Simulation summary

ZrAgGa2 (space group #123) by SevenNet-l3i5 (machine-learned potential) -> E_f -0.39 eV per atom
Ti4AlC2Se (space group #187), in the Ti4GaC2Se lattice by DFT-PBEsol -> calculated VBM–CBM gap 0.00 eV
MgCa2F6 (space group #162), ε_[0001] = +1.5%, uniaxial by DFT (LDA) -> E(ε) − E(0) 0.263 meV atom⁻¹, uniaxial normal stress (compression negative) 0.767 GPa
Pt2Cu2Al (space group #139) by DFT-r2SCAN -> E_f -0.57 eV per atom
AgAuIn4 (space group #123), in the NiAuIn4 lattice by WC -> D(E) averaged from about 0.2 eV below to about 0.2 eV above E_F 0.317 states/eV per atom
Sr2GeSe4 (space group P21/m) by DFT (LDA) -> volume 26.6 Å³ per atom [experiment: Sr2GeSe4 (Ama2): volume = 28.70 Å³/atom (diffraction)]
Pd5In (space group #189) by DFT-HSE06 -> D(E) averaged from about 0.2 eV below to about 0.2 eV above E_F 0.437 states/eV per atom
BaCaGe4Se10 (space group P1) by DFT-r2SCAN -> hole effective mass m_h* harmonically averaged over directions 0.642 m_e
wurtzite indium monophosphide (space group #186), ε_[1-100] = +0.75%, uniaxial by TASK -> calculated minimum direct band gap 1.805 eV [experiment: InP (P63mc): band gap = 1.42 eV (nanostructure, 300 K, photoluminescence)]
Fe3GaAl2 (space group #123) by DFT-r2SCAN (remark: doubtful: it relaxed to a cell whose proportions differ from the given one's by over 8%) -> D(E) averaged from about 0.2 eV below to about 0.2 eV above E_F 0.807 states/eV per atom, spin polarization P close to the Fermi level -53.23 %, largest on-site spin moment 2.264 μB
CuTaGe (space group I4/mmm) by DFT-PBEsol -> D(E) averaged from about 0.2 eV below to about 0.2 eV above E_F 0.262 states/eV per atom, isotropic shear modulus μ (Hill approximation) 82.29 GPa, Young's modulus (Voigt–Reuss–Hill average) 216.1 GPa, C11 273.0 GPa, C12 152.4 GPa, C13 153.7 GPa
diindium sulfide (space group #63) by DFT-HSE06 -> calculated VBM–CBM gap 0.00 eV
AgInSn (space group #46) by TPSS (remark: doubtful: it includes the strain energy of another functional's geometry) -> ΔE_mix vs. I4/mcm AgIn2 and I4/mcm AgSn2 -3.796 meV atom⁻¹
MgPb3SnS5 (space group #160) by DFT-HSE06 -> calculated minimum direct band gap 0.758 eV, hole effective mass m_h* harmonically averaged over directions 0.182 m_e
Al4Si4As3P (space group #8) by DFT-HSE06 -> calculated VBM–CBM gap 1.67 eV
t-elemental selenium, +1.6% isotropic strain within the (11-20) plane by r2SCAN+D3(BJ) -> cell parameter along the c axis 5.102 Å, volumetric mass density 4.801 g/cm³, mean nearest-neighbour distance 2.388 Å, minimum first-shell coordination distance d_min of Se 2.387 Å, maximum distance from Se to its first-shell neighbors 2.391 Å, relative change in the (11-20) interplanar spacing -2.022 % [experiment: unstrained Se (metallic, P3121): density = 4.79 g/cm³ (298 K); unstrained Se (metallic, hexagonal A8, P3121): a = 4.364, c = 4.959 Å (298 K)]
La2Rh3Ge (space group R-3m), -4.5% biaxial strain in the (0001) plane, other dimensions held by DFT-PBEsol (remark: without LO-TO splitting) -> highest phonon wavenumber at q = 0 (without LO–TO splitting) 316 1/cm
Ga2PAs (space group #156) by HISS -> calculated minimum direct band gap 1.985 eV [experiment: GaP0.5As0.5 (alloy, F-43m): smallest direct gap = 2.04 eV (polycrystal, 1e+17 carriers per cm³, 300 K, electroreflectance)]
GeSi5C5Sn (space group P3m1), at 20 GPa by rMS-RPBEl -> D(E) averaged from about 0.4 eV below to about 0.4 eV above E_F 0.117 states/eV per atom
Sr3In4O9 (space group R3) by WC (remark: doubtful: it includes the strain energy of another functional's geometry) -> E_f -2.07 eV per atom
Au2CdGeS3Se (space group #8) by DFT-HSE06 -> calculated VBM–CBM gap 1.17 eV
Na2TlInF6 (space group #146), under +3% shear between [0001] and [11-20] by DFT-PBEsol (remark: without LO-TO splitting) -> highest phonon wavenumber at q = 0 (without LO–TO splitting) 457 1/cm
NaGaIn2Br6 (space group #148) by DFT (LDA) -> volume 27.9 Å³ per atom
CaMg2WO6 (space group #146) by DFT-PBEsol -> low-frequency dielectric constant 15.3
KLiTe (space group #187) by r2SCAN+D3(BJ) -> calculated minimum direct band gap 2.824 eV
Nb6MoSn (space group #200) by DFT-PBEsol -> ρ(300 K) 50.9 μΩ·cm
BaNbP2O8 (space group #12), ε_[100] = +0.75%, uniaxial by DFT-r2SCAN -> E(ε) − E(0) 0.126 meV atom⁻¹, uniaxial normal stress (compression negative) 0.416 GPa
KNa2Au3BiSb (space group #160) by DFT-PBEsol -> isotropic shear modulus μ (Hill approximation) 15.45 GPa, Young's modulus (Voigt–Reuss–Hill average) 39.43 GPa, C11 52.13 GPa, C12 25.73 GPa, C13 17.68 GPa, C33 41.68 GPa
SrCa2As2 (space group P-3m1) by DFT-PBEsol -> low-frequency dielectric constant 14.6
Hf2WIn (space group #123) by rSCAN -> E_f -0.18 eV per atom
NaAuH2 (space group #166) by PBEsol+D3 -> volume 13.4 Å³ per atom
SrAg2Se2 (space group #164) by PBEsol+SOC (remark: doubtful: the gap is so narrow that the bands may be inverted) -> hole effective mass m_h* harmonically averaged over directions 0.129 m_e